Relaxed structures from a DFT study of Ti on Sb's site in Sb2Se3 (Pnma)

They can include metastable forms and reference structures, such as a clean host or a free molecule. Learned potentials proposed many of the starting structures, and made any amorphous part.

A periodic cell (Sb23Se36Ti, charge +1), relaxed in r2SCAN+rVV10:
60
Lattice="0 0 -11.609 0 -11.9659 0 -12.0115 0 0" pbc="T T T"
Sb -4.325 -0.937 -11.15
Sb -4.329 -8.93 -11.135
Sb -4.315 -4.928 -11.142
Se -10.555 -5.039 -10.996
Se -10.773 -0.845 -10.851
Se -10.705 -9.23 -10.836
Se -6.699 -8.922 -10.08
Se -6.678 -4.945 -10.058
Se -6.696 -0.961 -10.086
Sb -11.724 -7.084 -9.6
Sb -11.733 -2.982 -9.56
Se -3.5 -10.919 -9.363
Se -3.472 -2.934 -9.355
Se -3.484 -6.943 -9.35
Ti -11.271 -11.025 -9.187
Se -9.205 -11.024 -8.056
Se -9.493 -7.017 -8.132
Se -9.488 -3.045 -8.139
Sb -5.644 -6.913 -7.778
Sb -5.636 -2.916 -7.78
Sb -5.639 -10.897 -7.736
Se -0.475 -9.234 -7.609
Se -0.472 -0.825 -7.587
Se -0.605 -5.026 -7.363
Se -4.485 -8.906 -6.385
Se -4.506 -4.908 -6.4
Se -4.478 -0.918 -6.389
Sb -10.221 -8.992 -6.286
Sb -10.229 -5.066 -6.292
Sb -10.206 -1.136 -6.277
Sb -1.726 -10.988 -5.363
Sb -1.747 -6.944 -5.393
Sb -1.744 -3.079 -5.379
Se -7.594 -7 -5.176
Se -7.597 -2.957 -5.19
Se -7.553 -10.964 -5.1
Se -11.319 -7.059 -4.481
Se -11.341 -11.003 -4.371
Se -11.326 -2.992 -4.443
Sb -6.468 -4.985 -3.798
Sb -6.427 -0.999 -3.761
Sb -6.421 -8.966 -3.745
Se -2.473 -8.966 -3.623
Se -2.406 -5.012 -3.631
Se -2.497 -1.036 -3.624
Se -8.618 -8.935 -2.208
Se -8.622 -4.944 -2.226
Se -8.618 -0.976 -2.203
Sb -0.383 -0.97 -1.98
Sb -0.379 -9.051 -1.945
Sb -0.183 -5.002 -1.787
Se -5.453 -10.929 -1.459
Se -5.441 -6.91 -1.484
Se -5.441 -2.974 -1.459
Se -1.698 -10.99 -0.745
Se -1.566 -6.972 -0.681
Se -1.57 -3.023 -0.706
Sb -7.838 -10.938 -0.406
Sb -7.812 -6.944 -0.411
Sb -7.817 -2.954 -0.393

A periodic cell (Sb23Se36Ti, charge -1), relaxed in r2SCAN+rVV10:
60
Lattice="0 0 -11.609 0 -11.9659 0 -12.0115 0 0" pbc="T T T"
Se -1.557 -10.564 -11.173
Se -10.525 -5.006 -11.092
Sb -4.253 -4.99 -11.137
Sb -4.316 -0.954 -11.082
Sb -4.326 -9 -11.011
Se -10.695 -0.882 -10.994
Se -10.468 -9.145 -10.906
Se -6.665 -4.962 -10.058
Se -6.715 -0.998 -10.065
Se -6.76 -8.938 -10.012
Sb -11.857 -6.987 -9.827
Sb -11.806 -2.943 -9.756
Ti -11.667 -10.96 -9.487
Se -3.52 -6.966 -9.282
Se -3.488 -2.954 -9.315
Se -3.724 -10.959 -9.166
Se -9.431 -10.995 -8.306
Se -9.534 -6.95 -8.284
Se -9.54 -3.066 -8.319
Sb -5.73 -6.925 -7.753
Sb -5.684 -2.947 -7.753
Se -0.563 -0.832 -7.782
Se -0.539 -9.17 -7.735
Sb -5.892 -10.91 -7.637
Se -0.716 -5.02 -7.389
Sb -10.245 -1.018 -6.562
Sb -10.226 -8.97 -6.545
Se -4.602 -8.938 -6.353
Sb -10.287 -5.045 -6.425
Se -4.534 -4.927 -6.388
Se -4.577 -0.922 -6.343
Sb -1.702 -3.132 -5.377
Sb -1.752 -10.963 -5.276
Sb -1.691 -7.085 -5.231
Se -7.63 -3.003 -5.163
Se -7.652 -10.995 -5.061
Se -7.605 -7.005 -5.136
Se -11.246 -11.025 -4.638
Se -11.231 -7.083 -4.552
Se -11.29 -2.975 -4.582
Sb -6.405 -8.996 -3.765
Sb -6.431 -5 -3.796
Sb -6.411 -1.032 -3.809
Se -2.426 -5.05 -3.616
Se -2.32 -0.878 -3.471
Se -2.33 -9.109 -3.446
Se -8.593 -8.948 -2.196
Se -8.578 -4.964 -2.214
Se -8.578 -0.986 -2.185
Sb -11.946 -0.854 -2.161
Sb -0.217 -4.931 -1.769
Sb -0.066 -9.722 -1.509
Se -5.39 -6.959 -1.455
Se -5.402 -10.933 -1.442
Se -5.402 -2.958 -1.424
Se -1.477 -2.83 -0.799
Se -1.558 -6.768 -0.571
Sb -7.8 -10.944 -0.406
Sb -7.775 -6.95 -0.395
Sb -7.788 -2.988 -0.356

A periodic cell (Sb23Se36Ti, charge -1, atomic moments summing to 1.4 μB), relaxed in r2SCAN+rVV10 with forces of up to 0.14 eV/Å left:
60
Lattice="0 0 -11.609 0 -11.9659 0 -12.0115 0 0" pbc="T T T"
Sb -4.288 -8.956 -11.164
Sb -4.262 -4.949 -11.157
Sb -4.269 -0.951 -11.154
Se -10.459 -5.128 -11.068
Se -10.401 -1.21 -11.05
Se -10.521 -8.953 -10.943
Se -6.677 -8.965 -10.096
Se -6.648 -4.993 -10.108
Se -6.654 -0.994 -10.103
Ti -11.414 -11.207 -9.918
Sb -11.767 -6.931 -9.669
Sb -11.742 -3.077 -9.706
Se -3.481 -2.978 -9.351
Se -3.542 -10.936 -9.343
Se -3.479 -6.974 -9.34
Se -9.483 -10.813 -8.179
Se -9.53 -3.098 -8.128
Se -9.615 -6.918 -8.009
Se -0.531 -0.694 -7.999
Sb -5.713 -10.926 -7.779
Sb -5.653 -6.943 -7.781
Sb -5.659 -2.95 -7.761
Se -0.729 -8.962 -7.205
Se -0.751 -4.904 -7.116
Sb -10.3 -0.874 -6.64
Se -4.502 -8.945 -6.403
Se -4.481 -4.94 -6.405
Se -4.487 -0.945 -6.435
Sb -10.327 -8.978 -6.229
Sb -10.323 -4.97 -6.204
Sb -1.704 -7.039 -5.349
Se -7.571 -11.016 -5.16
Sb -1.803 -10.931 -5.152
Se -7.558 -7.01 -5.178
Se -7.567 -3.006 -5.185
Sb -1.788 -3.054 -5.122
Se -11.351 -11.043 -4.385
Se -11.356 -7.005 -4.258
Se -11.406 -2.872 -4.186
Sb -6.358 -1.024 -3.85
Sb -6.384 -9.006 -3.814
Sb -6.377 -5.004 -3.834
Se -2.551 -4.951 -3.453
Se -2.454 -9.038 -3.429
Se -2.57 -0.897 -3.311
Se -8.569 -8.986 -2.251
Se -8.554 -4.98 -2.262
Se -8.524 -0.999 -2.257
Sb -0.284 -0.963 -1.969
Sb -0.26 -4.944 -1.947
Sb -0.166 -9.001 -1.698
Se -5.382 -10.955 -1.486
Se -5.368 -6.97 -1.525
Se -5.343 -3.005 -1.5
Se -1.535 -6.953 -0.638
Se -1.483 -2.967 -0.587
Sb -7.762 -6.973 -0.453
Sb -7.737 -2.981 -0.455
Sb -7.799 -10.969 -0.44
Se -1.315 -10.957 -0.218

A periodic cell (Sb23Se36Ti, charge -3), relaxed in r2SCAN+rVV10 with forces of up to 0.14 eV/Å left:
60
Lattice="0 0 -11.609 0 -11.9659 0 -12.0115 0 0" pbc="T T T"
Sb -4.29 -8.948 -11.152
Se -10.314 -5.114 -11.197
Sb -4.26 -0.93 -11.152
Se -10.445 -8.989 -11.06
Sb -4.217 -4.949 -11.117
Se -10.268 -1.178 -11.029
Se -6.693 -8.961 -10.083
Se -6.634 -5.001 -10.127
Se -6.654 -1.011 -10.111
Ti -11.167 -11.181 -10.024
Sb -11.922 -6.663 -9.852
Sb -11.834 -3.367 -9.899
Se -3.605 -10.915 -9.322
Se -3.52 -6.969 -9.304
Se -3.496 -2.988 -9.325
Se -0.644 -0.504 -8.473
Se -9.451 -10.771 -8.215
Se -9.634 -3.195 -8.072
Se -9.617 -6.916 -8.035
Sb -5.78 -10.924 -7.767
Sb -5.714 -6.921 -7.749
Sb -5.679 -2.95 -7.724
Se -0.782 -8.872 -7.19
Se -0.716 -4.864 -6.908
Sb -10.944 -1.197 -6.611
Sb -10.361 -9.059 -6.406
Se -4.535 -8.948 -6.434
Se -4.462 -4.948 -6.412
Se -4.47 -0.944 -6.449
Sb -10.192 -5.077 -6.253
Sb -1.311 -2.643 -5.441
Se -7.506 -3.014 -5.158
Se -7.569 -11.037 -5.141
Sb -1.866 -10.808 -5.094
Se -7.522 -7.021 -5.141
Sb -1.798 -6.897 -5.142
Se -11.403 -11.092 -4.437
Se -11.438 -7.031 -4.072
Sb -6.336 -9.045 -3.808
Sb -6.307 -5.022 -3.817
Se -11.315 -3.007 -3.808
Sb -6.31 -1.019 -3.828
Se -2.616 -4.947 -3.425
Se -2.56 -8.998 -3.334
Se -2.512 -0.824 -3.277
Se -8.53 -8.996 -2.27
Se -8.498 -4.984 -2.283
Se -8.482 -0.997 -2.255
Sb -0.368 -4.979 -2.155
Sb -0.275 -0.962 -1.905
Sb -0.187 -9.088 -1.613
Se -5.356 -10.953 -1.474
Se -5.339 -6.966 -1.533
Se -5.308 -2.992 -1.492
Se -1.499 -2.942 -0.566
Se -1.536 -7.113 -0.502
Sb -7.731 -6.983 -0.473
Sb -7.704 -2.974 -0.451
Sb -7.827 -10.961 -0.423
Se -1.254 -11.012 -0.024

A periodic cell (Sb23Se36Ti, charge -3, atomic moments summing to 1.3 μB), relaxed in r2SCAN+rVV10 with forces of up to 0.11 eV/Å left:
60
Lattice="0 0 -11.609 0 -11.9659 0 -12.0115 0 0" pbc="T T T"
Sb -4.27 -8.931 -11.145
Se -10.436 -5.13 -11.062
Sb -4.257 -4.95 -11.147
Se -10.304 -1.309 -11.094
Sb -4.243 -0.936 -11.136
Se -10.454 -8.859 -11.048
Se -6.688 -8.978 -10.074
Se -6.653 -4.997 -10.103
Se -6.645 -1.003 -10.098
Ti -11.159 -11.176 -10.048
Sb -11.813 -6.935 -9.774
Sb -11.763 -3.105 -9.782
Se -3.581 -10.919 -9.322
Se -3.524 -6.972 -9.304
Se -3.505 -2.988 -9.324
Se -0.598 -0.499 -8.442
Se -9.402 -10.796 -8.208
Se -9.61 -3.113 -8.058
Se -9.583 -6.956 -8.028
Sb -5.782 -10.921 -7.792
Sb -5.71 -6.929 -7.744
Sb -5.675 -2.943 -7.713
Se -0.741 -8.932 -7.185
Se -0.715 -4.853 -7.077
Sb -10.894 -1.136 -6.519
Sb -10.301 -9.106 -6.401
Se -4.541 -8.954 -6.419
Se -4.476 -4.95 -6.4
Se -4.476 -0.94 -6.435
Sb -10.262 -5.072 -6.264
Sb -1.326 -2.624 -5.445
Sb -1.767 -6.861 -5.209
Se -7.567 -11.04 -5.137
Sb -1.835 -10.822 -5.13
Se -7.544 -7.02 -5.129
Se -7.527 -3.021 -5.15
Se -11.401 -11.056 -4.363
Se -11.41 -6.989 -4.165
Sb -6.364 -9.043 -3.799
Sb -6.326 -5.024 -3.799
Se -11.337 -3.075 -3.835
Sb -6.304 -1.029 -3.832
Se -2.63 -4.954 -3.458
Se -2.536 -8.969 -3.392
Se -2.522 -0.866 -3.348
Se -8.526 -4.994 -2.25
Se -8.546 -9.003 -2.236
Se -8.478 -0.998 -2.249
Sb -0.41 -4.963 -2.119
Sb -0.294 -0.975 -1.934
Sb -0.237 -9.012 -1.725
Se -5.348 -10.961 -1.482
Se -5.361 -6.961 -1.498
Se -5.304 -3.005 -1.495
Se -1.524 -2.93 -0.565
Se -1.589 -7.148 -0.473
Sb -7.716 -2.985 -0.46
Sb -7.798 -10.975 -0.401
Sb -7.764 -6.987 -0.428
Se -1.214 -10.984 -0.144

A periodic cell (Sb23Se36Ti, charge -2, atomic moments summing to 0.8 μB), relaxed in r2SCAN+rVV10:
60
Lattice="0 0 -11.609 0 -11.9659 0 -12.0115 0 0" pbc="T T T"
Se -1.619 -10.589 -11.226
Se -10.526 -5.007 -11.107
Sb -4.238 -5.001 -11.147
Sb -4.301 -0.955 -11.078
Se -10.477 -9.099 -10.95
Sb -4.302 -9.015 -11.002
Se -10.654 -0.923 -11.028
Se -6.661 -4.961 -10.065
Se -6.709 -0.994 -10.063
Se -6.767 -8.937 -10.004
Sb -11.841 -6.995 -9.809
Sb -11.774 -2.921 -9.712
Ti -11.661 -10.966 -9.565
Se -3.52 -6.957 -9.273
Se -3.49 -2.955 -9.305
Se -3.715 -10.961 -9.16
Se -9.527 -6.941 -8.273
Se -9.52 -3.083 -8.285
Se -9.394 -11.017 -8.248
Sb -5.736 -6.924 -7.762
Sb -5.692 -2.936 -7.762
Sb -5.914 -10.903 -7.668
Se -0.53 -9.156 -7.711
Se -0.543 -0.854 -7.747
Se -0.716 -5.028 -7.398
Sb -10.205 -9.008 -6.564
Sb -10.223 -1.003 -6.533
Se -4.609 -8.936 -6.376
Sb -10.316 -5.057 -6.383
Se -4.541 -4.92 -6.403
Se -4.588 -0.916 -6.359
Sb -1.702 -3.149 -5.39
Sb -1.758 -10.966 -5.322
Sb -1.702 -7.09 -5.214
Se -7.63 -10.991 -5.053
Se -7.603 -6.995 -5.131
Se -7.623 -3.006 -5.147
Se -11.26 -11.018 -4.642
Se -11.253 -7.087 -4.519
Se -11.311 -2.995 -4.55
Sb -6.384 -8.986 -3.772
Sb -6.401 -5.001 -3.803
Sb -6.386 -1.036 -3.809
Se -2.477 -5.044 -3.617
Se -2.372 -9.115 -3.477
Se -2.329 -0.885 -3.507
Se -8.558 -8.953 -2.2
Se -8.552 -4.96 -2.216
Se -8.549 -0.975 -2.19
Sb -11.976 -0.858 -2.15
Sb -0.261 -4.908 -1.747
Sb -0.088 -9.734 -1.516
Se -5.393 -10.927 -1.433
Se -5.387 -6.955 -1.45
Se -5.387 -2.953 -1.429
Se -1.518 -2.793 -0.789
Se -1.608 -6.737 -0.558
Sb -7.794 -10.941 -0.389
Sb -7.778 -6.949 -0.388
Sb -7.782 -2.982 -0.365

A periodic cell (Sb23Se36Ti, atomic moments summing to 0.8 μB), relaxed in r2SCAN+rVV10 with forces of up to 0.15 eV/Å left:
60
Lattice="0 0 -11.609 0 -11.9659 0 -12.0115 0 0" pbc="T T T"
Sb -4.321 -8.949 -11.16
Sb -4.33 -4.95 -11.173
Sb -4.323 -0.962 -11.163
Se -10.507 -5.04 -11.053
Se -10.557 -9.019 -10.883
Se -10.586 -1.021 -10.923
Se -6.696 -8.952 -10.105
Se -6.693 -4.968 -10.109
Se -6.697 -0.981 -10.108
Ti -11.69 -10.998 -9.565
Sb -11.732 -3.013 -9.641
Sb -11.72 -7.032 -9.537
Se -3.499 -6.961 -9.371
Se -3.496 -2.965 -9.375
Se -3.552 -10.941 -9.349
Se -9.453 -10.979 -8.262
Se -9.51 -6.922 -8.094
Se -9.538 -3.086 -8.144
Sb -5.655 -6.938 -7.769
Sb -5.655 -2.933 -7.767
Sb -5.71 -10.922 -7.747
Se -0.556 -9.173 -7.673
Se -0.593 -0.833 -7.722
Se -0.705 -4.987 -7.196
Sb -10.276 -0.958 -6.527
Sb -10.244 -9.087 -6.436
Se -4.504 -8.93 -6.399
Se -4.483 -4.929 -6.419
Se -4.494 -0.934 -6.402
Sb -10.302 -5.021 -6.197
Se -7.6 -10.988 -5.176
Sb -1.769 -10.965 -5.175
Se -7.589 -6.997 -5.195
Sb -1.736 -6.997 -5.238
Se -7.59 -2.999 -5.208
Sb -1.738 -3.042 -5.24
Se -11.307 -10.994 -4.456
Se -11.315 -7.089 -4.395
Se -11.34 -2.906 -4.351
Sb -6.422 -8.991 -3.828
Sb -6.415 -4.992 -3.844
Sb -6.418 -1.013 -3.832
Se -2.449 -5.009 -3.543
Se -2.45 -9.05 -3.412
Se -2.473 -0.903 -3.405
Se -8.604 -8.964 -2.254
Se -8.584 -4.971 -2.267
Se -8.595 -0.991 -2.253
Sb -0.135 -4.989 -1.835
Sb -0.21 -0.988 -1.82
Sb -0.197 -8.983 -1.701
Se -5.436 -10.955 -1.501
Se -5.421 -6.961 -1.509
Se -5.424 -2.974 -1.501
Se -1.534 -6.94 -0.663
Se -1.534 -3.01 -0.717
Sb -7.814 -10.966 -0.444
Sb -7.806 -6.974 -0.447
Sb -7.815 -2.985 -0.434
Se -1.326 -10.934 -0.22

A periodic cell (Sb23Se36Ti, charge +1), relaxed in r2SCAN+rVV10:
60
Lattice="0 0 -11.609 0 -11.9659 0 -12.0115 0 0" pbc="T T T"
Sb -4.224 -8.941 -11.154
Sb -4.31 -4.973 -11.204
Sb -4.229 -1.003 -11.133
Se -10.447 -9.015 -10.973
Se -10.498 -5.028 -10.994
Se -10.473 -1.045 -10.97
Se -6.738 -9.177 -10.37
Se -6.741 -0.784 -10.357
Se -6.691 -4.995 -10.134
Sb -11.665 -10.996 -9.643
Sb -11.657 -7.023 -9.63
Sb -11.684 -3.024 -9.631
Se -3.543 -7.024 -9.356
Se -3.486 -10.966 -9.335
Se -3.57 -2.948 -9.339
Se -9.525 -3.007 -8.056
Se -9.51 -10.981 -8.042
Se -9.504 -6.989 -8.05
Sb -5.718 -6.972 -7.756
Sb -5.67 -10.947 -7.745
Sb -5.749 -2.972 -7.74
Se -0.653 -8.968 -7.286
Se -0.652 -4.986 -7.287
Se -0.657 -0.995 -7.291
Se -4.527 -4.964 -6.495
Se -4.494 -8.949 -6.409
Se -4.518 -0.977 -6.4
Sb -10.283 -8.992 -6.25
Sb -10.288 -1.014 -6.252
Sb -10.282 -5 -6.249
Sb -1.735 -6.968 -5.353
Sb -1.739 -2.964 -5.351
Sb -1.728 -10.948 -5.35
Se -7.564 -10.987 -5.192
Se -7.572 -7.011 -5.129
Se -7.592 -2.992 -5.145
Se -11.361 -10.97 -4.309
Se -11.379 -6.965 -4.298
Se -11.377 -3.005 -4.304
Sb -6.37 -9.009 -3.835
Sb -6.413 -4.996 -3.751
Sb -6.379 -1.001 -3.846
Se -2.551 -4.97 -3.556
Se -2.478 -8.958 -3.545
Se -2.482 -0.981 -3.547
Se -8.576 -4.982 -2.227
Se -8.408 -9.224 -2.067
Se -8.419 -0.764 -2.05
Sb -0.315 -8.93 -1.975
Sb -0.407 -4.953 -1.976
Sb -0.32 -0.968 -1.965
Se -5.13 -10.977 -1.699
Se -5.361 -6.966 -1.492
Se -5.37 -3.007 -1.488
Ti -7.2 -10.973 -0.617
Se -1.475 -10.924 -0.609
Se -1.558 -6.965 -0.612
Se -1.566 -2.925 -0.613
Sb -7.755 -7.023 -0.432
Sb -7.764 -2.956 -0.436

A periodic cell (Sb23Se36Ti, charge -1), relaxed in r2SCAN+rVV10:
60
Lattice="0 0 -11.609 0 -11.9659 0 -12.0115 0 0" pbc="T T T"
Sb -4.389 -0.821 -11.283
Sb -4.227 -8.86 -11.247
Sb -4.353 -4.825 -11.233
Se -10.465 -1.428 -11.012
Se -10.526 -5.362 -10.895
Se -6.704 -9.03 -10.356
Se -6.878 -0.7 -10.369
Se -6.717 -4.912 -10.131
Sb -11.718 -3.293 -9.759
Sb -11.529 -10.517 -9.732
Se -3.52 -10.891 -9.431
Sb -11.852 -7.371 -9.407
Se -3.542 -6.912 -9.435
Se -3.623 -2.801 -9.423
Se -9.513 -10.917 -7.96
Se -9.611 -7.157 -7.999
Se -9.59 -3.097 -8.008
Sb -5.65 -10.856 -7.759
Sb -5.699 -6.867 -7.845
Sb -5.73 -2.875 -7.779
Se -0.737 -1.041 -7.192
Se -0.741 -5.049 -7.128
Se -0.689 -9.024 -7.041
Se -4.416 -8.856 -6.529
Se -4.514 -4.857 -6.53
Se -4.475 -0.888 -6.434
Sb -10.348 -1.083 -6.262
Sb -10.344 -5.036 -6.198
Sb -10.26 -9.055 -6.099
Sb -1.782 -6.993 -5.256
Sb -1.759 -2.995 -5.254
Sb -1.771 -11.121 -5.215
Se -7.456 -10.878 -5.187
Se -7.506 -6.924 -5.21
Se -7.568 -2.87 -5.139
Se -11.355 -3.055 -4.252
Se -11.387 -11.063 -4.177
Se -11.439 -6.992 -4.139
Sb -6.219 -8.876 -3.902
Sb -6.436 -4.889 -3.772
Sb -6.345 -0.916 -3.754
Se -2.536 -9.041 -3.457
Se -2.554 -4.999 -3.42
Se -2.472 -1.065 -3.391
Se -8.328 -8.995 -2.309
Se -8.628 -4.921 -2.28
Sb -0.33 -9.051 -2.055
Se -8.486 -0.727 -2.123
Sb -0.36 -5.072 -1.899
Sb -0.204 -1.063 -1.747
Se -5.346 -10.827 -1.624
Se -5.421 -2.913 -1.552
Se -5.367 -6.848 -1.526
Se -1.491 -7.086 -0.552
Se -1.444 -10.97 -0.51
Ti -7.56 -10.814 -0.492
Sb -7.786 -6.958 -0.519
Se -1.558 -3.028 -0.522
Sb -7.89 -2.833 -0.468
Se -9.868 -9.9 -0.021

A periodic cell (Sb23Se36Ti, charge -3), relaxed in r2SCAN+rVV10 with forces of up to 0.15 eV/Å left:
60
Lattice="0 0 -11.609 0 -11.9659 0 -12.0115 0 0" pbc="T T T"
Sb -3.76 -8.997 -11.158
Sb -4.328 -4.917 -11.193
Sb -3.896 -0.931 -11.157
Se -10.532 -9.021 -11.061
Se -10.588 -5.036 -10.997
Se -10.572 -1.065 -11.022
Se -6.784 -9.126 -10.262
Se -6.758 -0.723 -10.27
Se -6.668 -4.967 -10.074
Sb -11.864 -11.002 -9.675
Sb -11.779 -7.06 -9.616
Sb -11.798 -3.034 -9.611
Se -3.399 -10.936 -9.319
Se -3.449 -6.97 -9.339
Se -3.547 -2.908 -9.316
Se -9.603 -11.008 -8.151
Se -9.519 -7.061 -8.162
Se -9.526 -3.014 -8.156
Sb -5.791 -10.887 -7.874
Sb -5.671 -6.945 -7.823
Sb -5.771 -2.921 -7.747
Se -0.642 -5.046 -7.429
Se -0.675 -9.016 -7.31
Se -0.685 -1.007 -7.342
Se -4.54 -8.958 -6.453
Se -4.552 -4.93 -6.494
Se -4.589 -0.894 -6.453
Sb -10.281 -9.029 -6.31
Sb -10.288 -5.042 -6.336
Sb -10.291 -1.056 -6.329
Sb -1.727 -10.996 -5.277
Sb -1.747 -7.018 -5.31
Sb -1.761 -3.006 -5.349
Se -7.598 -10.949 -5.166
Se -7.582 -6.986 -5.092
Se -7.579 -2.906 -5.111
Se -11.329 -3.069 -4.486
Se -11.32 -11.009 -4.351
Se -11.329 -6.978 -4.415
Sb -6.402 -9.004 -3.791
Sb -6.385 -0.952 -3.795
Sb -6.428 -4.991 -3.621
Se -2.455 -8.961 -3.536
Se -2.463 -4.98 -3.532
Se -2.424 -1.075 -3.548
Se -8.577 -4.906 -2.15
Se -8.424 -9.169 -2.019
Se -8.432 -0.725 -1.991
Sb -0.193 -8.865 -1.856
Sb -0.24 -4.936 -1.874
Sb -0.173 -1.138 -1.823
Se -5.171 -10.918 -1.48
Se -5.372 -6.91 -1.507
Se -5.362 -2.931 -1.481
Se -1.472 -10.898 -0.625
Se -1.572 -6.959 -0.623
Se -1.647 -2.908 -0.532
Ti -7.299 -10.907 -0.365
Sb -7.75 -2.802 -0.366
Sb -7.71 -7.091 -0.34

A periodic cell (Sb23Se36Ti, charge -2, atomic moments summing to 0.8 μB), relaxed in r2SCAN+rVV10 with forces of up to 0.10 eV/Å left:
60
Lattice="0 0 -11.609 0 -11.9659 0 -12.0115 0 0" pbc="T T T"
Sb -4.272 -8.856 -11.255
Sb -4.347 -0.835 -11.31
Sb -4.354 -4.821 -11.206
Se -10.464 -1.426 -10.996
Se -10.534 -5.374 -10.888
Se -6.807 -0.72 -10.362
Se -6.713 -8.993 -10.307
Se -6.711 -4.904 -10.111
Sb -11.732 -3.297 -9.765
Sb -11.576 -10.485 -9.737
Se -3.525 -10.883 -9.445
Sb -11.889 -7.37 -9.404
Se -3.527 -6.903 -9.432
Se -3.593 -2.823 -9.405
Se -9.543 -10.919 -7.971
Se -9.633 -7.147 -8.001
Se -9.587 -3.107 -8.019
Sb -5.638 -10.844 -7.781
Sb -5.683 -6.843 -7.84
Sb -5.705 -2.867 -7.782
Se -0.741 -1.038 -7.188
Se -0.742 -5.05 -7.111
Se -0.707 -9.016 -7.01
Se -4.415 -8.835 -6.531
Se -4.5 -4.851 -6.507
Se -4.465 -0.877 -6.448
Sb -10.346 -1.095 -6.282
Sb -10.342 -5.031 -6.192
Sb -10.264 -9.052 -6.105
Sb -1.781 -11.124 -5.186
Se -7.455 -10.88 -5.196
Sb -1.785 -7.017 -5.238
Se -7.498 -6.927 -5.236
Sb -1.753 -3.011 -5.247
Se -7.557 -2.876 -5.166
Se -11.379 -11.072 -4.184
Se -11.352 -3.052 -4.244
Se -11.425 -6.991 -4.143
Sb -6.238 -8.883 -3.882
Sb -6.461 -4.892 -3.781
Sb -6.354 -0.913 -3.748
Se -2.544 -9.04 -3.449
Se -2.548 -4.994 -3.406
Se -2.465 -1.083 -3.38
Se -8.363 -8.946 -2.325
Se -8.636 -4.917 -2.289
Se -8.489 -0.755 -2.159
Sb -0.298 -9.06 -2.066
Sb -0.345 -5.077 -1.895
Sb -0.179 -1.062 -1.731
Se -5.294 -10.876 -1.622
Se -5.415 -2.918 -1.562
Se -5.375 -6.835 -1.534
Se -1.478 -7.098 -0.562
Se -1.447 -10.965 -0.529
Ti -7.589 -10.798 -0.502
Sb -7.791 -6.965 -0.525
Se -1.552 -3.04 -0.526
Sb -7.87 -2.803 -0.46
Se -9.942 -9.934 -0.034

A periodic cell (Sb23Se36Ti, atomic moments summing to 0.8 μB), relaxed in r2SCAN+rVV10 with forces of up to 0.19 eV/Å left:
60
Lattice="0 0 -11.609 0 -11.9659 0 -12.0115 0 0" pbc="T T T"
Sb -4.247 -8.941 -11.174
Sb -4.326 -4.958 -11.17
Sb -4.267 -0.988 -11.162
Se -10.448 -9.02 -10.965
Se -10.498 -5.024 -10.978
Se -10.474 -1.045 -10.956
Se -6.718 -9.125 -10.314
Se -6.737 -0.83 -10.31
Se -6.67 -4.99 -10.069
Sb -11.682 -11.002 -9.647
Sb -11.674 -7.024 -9.634
Sb -11.705 -3.032 -9.631
Se -3.491 -10.964 -9.364
Se -3.526 -7.029 -9.36
Se -3.549 -2.929 -9.345
Se -9.506 -6.996 -8.06
Se -9.525 -3.006 -8.065
Se -9.523 -10.983 -8.036
Sb -5.648 -10.941 -7.752
Sb -5.698 -6.967 -7.762
Sb -5.727 -2.967 -7.742
Se -0.654 -8.973 -7.276
Se -0.663 -4.989 -7.284
Se -0.664 -0.992 -7.277
Se -4.516 -4.956 -6.487
Se -4.481 -8.935 -6.411
Se -4.497 -0.975 -6.407
Sb -10.276 -8.989 -6.253
Sb -10.28 -5.002 -6.265
Sb -10.284 -1.027 -6.254
Sb -1.74 -10.947 -5.329
Sb -1.739 -6.973 -5.341
Sb -1.745 -2.964 -5.342
Se -7.546 -10.995 -5.188
Se -7.562 -7.018 -5.173
Se -7.581 -2.995 -5.176
Se -11.36 -10.973 -4.306
Se -11.371 -6.961 -4.302
Se -11.373 -3.017 -4.315
Sb -6.393 -9.011 -3.8
Sb -6.45 -5.002 -3.778
Sb -6.392 -1.001 -3.812
Se -2.477 -8.956 -3.531
Se -2.542 -4.973 -3.546
Se -2.472 -0.989 -3.537
Se -8.597 -4.987 -2.263
Se -8.44 -9.143 -2.089
Se -8.445 -0.838 -2.078
Sb -0.282 -8.931 -1.99
Sb -0.378 -4.954 -1.979
Sb -0.285 -0.976 -1.977
Se -5.12 -10.967 -1.73
Se -5.38 -6.947 -1.49
Se -5.391 -3.018 -1.488
Ti -7.237 -10.968 -0.591
Se -1.451 -10.932 -0.626
Se -1.53 -6.966 -0.621
Se -1.539 -2.934 -0.619
Sb -7.768 -7.03 -0.43
Sb -7.785 -2.951 -0.447
